Calculated properties

## TaOF₃ (tantalum oxide trifluoride) in I4̄
r2SCAN results
net magnetic moment: 0.0 μB/atom

## BrGaMgSe₂ in I4̄2d
HSE06 results
calculated band gap: 2.7 eV

## CoF₆Mn₂ in P2₁/c
r²SCAN+U results
volume: 12 Å³/atom

## Hf₅K₄O₁₂ in P3̄m1
HSE06 results
calculated least direct gap: 4.79 eV
calculated band gap with spin-orbit coupling: 4.79 eV
density: 6.82 g/cm³
energy above competing phases: -15 meV/atom

## Ge₃N₄ (germanium(IV) nitride) in C2/m
HSE06 results
calculated band gap: 2.7 eV

## P₂S₆SbTl in P2₁
HSEsol results
formation energy: -0.4 eV/atom

## fluorite-type manganese difluoride
r²SCAN+U results
calculated band gap: 4.1 eV
expt.: MnF2 (rutile, P42/mnm): band gap = 9.0 eV

## Mo₂NiO₆ in Pbcn, double counting: following, kelvin: 600
PBEsol+DMFT at 600 K, paramagnetic results
gap of the paramagnet by DMFT: 0.4 eV
paramagnet's largest lasting local moment along one axis by DMFT: 1.8 μB
largest instantaneous local moment along one axis by DMFT: 1.89 μB

## BaS (barium sulphide) in Pm3̄m
r²SCAN+rVV10 results
volume: 28 Å³/atom
expt.: BaS (Fm-3m): volume = 32.58 Å³/atom (diffraction)

## Y₂Ti₂O₅S₂ (yttrium titanium oxysulfide) in I4/mmm
HSE06 results
calculated band gap: 2.0 eV
expt.: band gap = 1.9 eV

## CuNaS₃Zr in Cmcm
HSE06 results
calculated band gap: 1.4 eV
expt.: band gap = 1.4 eV (powder, diffuse reflectance)

## Be₄MgSe₄Te in I4̄
HSEsol results
calculated least direct gap: 3.57 eV
calculated band gap with spin-orbit coupling: 3.05 eV
density: 4.32 g/cm³
energy above competing phases: 48 meV/atom

## Ti3SeBr7 in P3m1
r²SCAN+rVV10 results
formation energy: -1.4 eV/atom

## Cl₆K₃Si in P1̄
HSE06 results
calculated least direct gap: 5.43 eV

## Rb2O3(ClO4) in Amm2
r2SCAN results
volume: 17 Å³/atom

## ClCsSrTe in P4/nmm
DD-RSH-CAM with spin-orbit coupling results
calculated excess of the least direct gap over the band gap by DD-RSH-CAM: 0.00 eV